- brownmillerite Ca₂FeGaO₅: DFT-HSE06 calculated smallest valence-to-conduction band separation at the same k-point 3.33 eV, crystal density 4.28 g/cc, energy relative to the most stable decomposition products 1 meV/atom
- Ba₆Zn₆ZrS₁₄ [No. 140]: HSEsol calculated smallest valence-to-conduction band separation at the same k-point 2.60 eV, calculated E_gap with SO coupling 2.54 eV, crystal density 4.54 g/cc, energy relative to the most stable decomposition products 4 meV/atom
- AgAl₂O₄ [No. 11]: DFT-PBEsol calculated smallest valence-to-conduction band separation at the same k-point 0.30 eV
- MgInPTe [No. 31]: DFT-HSE06 calculated smallest valence-to-conduction band separation at the same k-point 1.89 eV, calculated E_gap with SO coupling 1.73 eV
- V2Mo2O11 [Pmmn]: DFT-HSE06 calculated smallest valence-to-conduction band separation at the same k-point 3.43 eV, calculated E_gap with SO coupling 2.78 eV
- Li₂BaGe₂N₄ [No. 83]: r2SCANh calculated smallest valence-to-conduction band separation at the same k-point 2.28 eV, crystal density 5.35 g/cc, energy relative to the most stable decomposition products 146 meV/atom
- Sr₂CaF₆ [No. 151]: DFT-HSE06 calculated smallest valence-to-conduction band separation at the same k-point 9.26 eV
- KAg2VO4 [C2/c]: DFT-HSE06 calculated smallest valence-to-conduction band separation at the same k-point 3.25 eV
- ScPdAs [No. 216]: DFT-HSE06 calculated smallest valence-to-conduction band separation at the same k-point 1.06 eV, calculated E_gap with SO coupling 0.70 eV
- Zr₅Ge₃O₁₆ [No. 5]: DFT-HSE06 calculated smallest valence-to-conduction band separation at the same k-point 5.73 eV
- NiV₃O₉ [No. 2]: DFT-HSE06 calculated smallest valence-to-conduction band separation at the same k-point 2.32 eV
- CsYMgTe₃ [No. 63]: DFT-HSE06 calculated smallest valence-to-conduction band separation at the same k-point 2.52 eV, calculated E_gap with SO coupling 2.13 eV
- K2PbI4 [Cmmm]: HSEsol calculated smallest valence-to-conduction band separation at the same k-point 3.83 eV, crystal density 3.91 g/cc, energy relative to the most stable decomposition products 0 meV/atom
- ordered In₀.₇₅Ga₀.₂₅P [No. 115]: DFT-HSE06 calculated smallest valence-to-conduction band separation at the same k-point 1.58 eV, calculated E_gap with SO coupling 1.55 eV [experiment: In0.75Ga0.25P (P63mc): band gap = 1.6 eV (nanostructure, 10 K, photoluminescence assigned to band-to-band emission)]
- Sr₃SnO₄(O₂) [No. 14]: DFT-HSE06 calculated smallest valence-to-conduction band separation at the same k-point 4.61 eV, calculated E_gap with SO coupling 4.39 eV
- NaBa₄SiS₄ [No. 82]: DFT-HSE06 calculated smallest valence-to-conduction band separation at the same k-point 3.07 eV, calculated E_gap with SO coupling 3.05 eV
- Sc₂WO₆ [No. 60]: DFT-HSE06 calculated smallest valence-to-conduction band separation at the same k-point 4.40 eV, calculated E_gap with SO coupling 4.34 eV
- In₄B₉N₁₃ [No. 187]: DFT-HSE06 calculated smallest valence-to-conduction band separation at the same k-point 1.08 eV, calculated E_gap with SO coupling 0.90 eV
- ZnSb₂F₈ [No. 12]: DFT-HSE06 calculated smallest valence-to-conduction band separation at the same k-point 5.85 eV
- chalcopyrite BeGeN₂: DFT-r2SCAN calculated smallest valence-to-conduction band separation at the same k-point 3.84 eV [experiment: BeGeN2 (Pmc21): band gap = 4.9 eV (powder, diffuse reflectance)]
- Zr₂O₃Te [No. 29]: DFT-HSE06 calculated smallest valence-to-conduction band separation at the same k-point 1.51 eV
- La₄Y₂O₉ [No. 14]: DFT-HSE06 calculated smallest valence-to-conduction band separation at the same k-point 5.95 eV
- BaHfN2 [P4/nmm]: DFT-HSE06 calculated smallest valence-to-conduction band separation at the same k-point 2.31 eV, calculated E_gap with SO coupling 2.20 eV [experiment: smallest direct gap = 2.18 eV (298 K, diffuse reflectance), band gap = 2.17 eV (polycrystal, optical absorption edge)]
- BaCu₆CdIn₆O₁₄ [No. 148]: DFT-HSE06 calculated smallest valence-to-conduction band separation at the same k-point 1.94 eV, crystal density 6.25 g/cc